Q: What does PET-OMat-S (machine-learned potential) give for In2Ga5P7 in R3m (+0.75% biaxial strain in the (0001) plane)?
A: The volume is 23 Å³/atom.

Task: estimate the DFT-LDA result for Al3 As4 B1 in R3m.
Answer: lattice constant a 3.835 Å, lattice constant c 38.13 Å, density 4.014 g/cm³ and mean distance to the nearest neighbour 2.298 Å

Q: What does WC give for NbAs (niobium arsenide) in I4₁md (remark: doubtful: it includes the strain energy of another functional's geometry)?
A: The formation energy is -0.7 eV/atom.

Task: estimate the LDA (VWN) result for Hf1 Mo2 Ta1 Zr2 in Imm2 (+3% equibiaxial strain in (001)).
Answer: density of states within about 0.2 eV of the Fermi level 1.090 states/eV per atom

Task: estimate the revPBE result for Ni1 O3 Zr1 in R3c (remark: doubtful: it includes the strain energy of another functional's geometry).
Answer: formation energy -2.3 eV/atom

Task: estimate the r²SCAN result for Ag1 Rb5 Te3 in P-62m.
Answer: formation energy -1.0 eV/atom

As measured, SnS2 (CdI2 type, P-3m1) has a smallest direct gap of 2.88 eV (single crystal, forbidden direct transitions, optical absorption).
Task: estimate the PBE0@PBE result for SnS₂ (tin disulfide) in Fd-3m.
Answer: theoretical smallest direct gap 2.863 eV

Q: What does GGA-PBEsol give for In2GaAlS5O in Cm?
A: The electron effective mass is 0.18 m_e.

Task: estimate the GGA-PBEsol result for B2 Fe1 Mn1 in P2₁/m (-0.5% equibiaxial strain in (001)).
Answer: volume 8 Å³/atom

In experiments on unstrained LaP (Fm-3m), the volume is 27.18 Å³/atom (diffraction).
Q: What does GGA-PBEsol give for rock-salt LaP in Fm-3m (-1.5% biaxial strain in the (001) plane)?
A: The volume is 26 Å³/atom.

As measured, Ba2 Sb1 (La2Sb type, I4/mmm) has a density of 5.23 g/cm³ (X-ray diffraction).
Task: estimate the GGA-PBE result for Ba2 Sb1 in Pnma.
Answer: density 5.066 g/cm³, mean distance to the nearest neighbour 3.551 Å, lattice constant a 8.721 Å, lattice constant b 5.292 Å, lattice constant c 11.26 Å and mean distance from the Sb site to its 9 nearest neighbours 3.706 Å

Q: What does HSE give for Al1 In2 Sb3 in C222₁ (remark: doubtful: it includes the strain energy of another functional's geometry)?
A: The energy relative to the I-4m2 order is -4.980 meV/atom.

Q: What does GGA-PBEsol give for Au1 Cu1 Li4 Sb2 in R3m (+3% equibiaxial strain in (0001))?
A: The strain normal to the (0001) plane is -0.805 %.

Q: What does CHGNet 0.3.0+D3(BJ) (machine-learned potential) give for SnO₂ (tin dioxide) in P6₃mc (+1.5% equibiaxial strain in (0001))?
A: The energy relative to the unstrained cell is 4.649 meV/atom and the mean in-plane stress, positive in tension is 3.995 GPa.

Q: What does MACE-MPA-0 (machine-learned potential) give for Bi4 Cl1 O4 P1 in C2/m (remark: without LO-TO splitting)?
A: The highest zone-center phonon is 494 cm-1.

Q: What does PW91 give for ordered Zr₀.₅Ti₀.₅N in P-3m1 (at the lattice parameters of ZrMoN₂)?
A: The density of states within about 0.2 eV of the Fermi level is 0.526 states/eV per atom and the mean Fermi velocity is 3.785 10⁵ m/s.

In experiments on Ag1 La1 (Pm-3m), the volume is 26.58 Å³/atom (diffraction).
Q: What does PET-OMAD-S (machine-learned potential) give for Ag1 La1 in Pm-3m?
A: The volume is 27 Å³/atom.

Q: What does PET-OMat-S (machine-learned potential) give for C15 SrIr₂ (under uniaxial strain of -2.4% in the [111] direction)?
A: The energy relative to the unstrained cell is 4.501 meV/atom and the uniaxial stress, positive in tension is -3.102 GPa.

Q: What does GGA-PBE give for ordered Zr₀.₆Ti₀.₄O₂ in I4/mmm (P = 1.5 GPa)?
A: The volume is 10 Å³/atom.

Q: What does r²SCAN give for Ba1 O9 Sr2 Ti3 in P4/mmm (-0.8% equibiaxial strain in (001))?
A: The energy relative to the unstrained cell is 2.116 meV/atom and the mean in-plane stress, positive in tension is -3.166 GPa.

Task: estimate the MACE-MPA-0 (machine-learned potential) result for TiMoCo4 in R-3m (remark: without LO-TO splitting).
Answer: highest zone-center phonon 350 cm-1

Q: What does CHGNet 0.3.0 (machine-learned potential) give for ordered Hf₀.₇₅Zr₀.₂₅O₂ in P-42m (+0.8% equibiaxial strain in (001))?
A: The energy relative to the unstrained cell is 2.206 meV/atom and the mean in-plane stress, positive in tension is 3.835 GPa.

Q: What does GGA-PBEsol give for W2MoO9 in Cmmm (-3% biaxial strain in the (001) plane)?
A: The volume is 14 Å³/atom.

Task: estimate the GGA-PBEsol result for ordered PdTe₀.₅Se₁.₅ in P2₁ (uniaxial ε_[001] = +1%, ε⊥ = 0).
Answer: density of states within about 0.4 eV of the Fermi level 0.564 states/eV per atom, energy relative to the unstrained cell 0.633 meV/atom and uniaxial stress, positive in tension 0.999 GPa

Task: estimate the GGA-PBE result for ZrSi7C8 in P3m1.
Answer: volume 11 Å³/atom

Q: What does GGA-PBEsol give for a nanosheet of CrGeTe₃ (chromium germanium telluride)?
A: The magnetic moment is 0.6 μB/atom.

Q: What does HSE give for nevskite (BiSe) in P-3m1?
A: The theoretical band gap is 0.0 eV.

Task: estimate the GGA-PBE result for Na₂S (sodium sulfide) in P6₃/mmc (P = 4 GPa).
Answer: electron effective mass 0.25 m_e

Q: What does MACE-MPA-0+D3(BJ) (machine-learned potential) give for Mo2 S1 Se2 Te1 in P3m1 (-0.8% equibiaxial strain in (0001)) (remark: without LO-TO splitting)?
A: The highest zone-center phonon is 418 cm-1.

Q: What does GGA-PBEsol give for Pd1 Si2 Ti1 in Pmn2₁?
A: The density of states within about 0.2 eV of the Fermi level is 0.430 states/eV per atom.

Q: What does GGA-PBEsol give for ordered Ga₀.₇₅Al₀.₂₅Sb in Pmm2 (under uniaxial strain of +1.5% in the [010] direction)?
A: The theoretical band gap is 0.2 eV.

Task: estimate the GGA-PBEsol result for As2 Ga1 In2 Sb1 in P3m1 (strained +3.6% in shear between [1-100] and [0001]).
Answer: density of states within about 0.2 eV of the Fermi level 0.062 states/eV per atom, energy relative to the unstrained cell 2.565 meV/atom and shear stress 0.799 GPa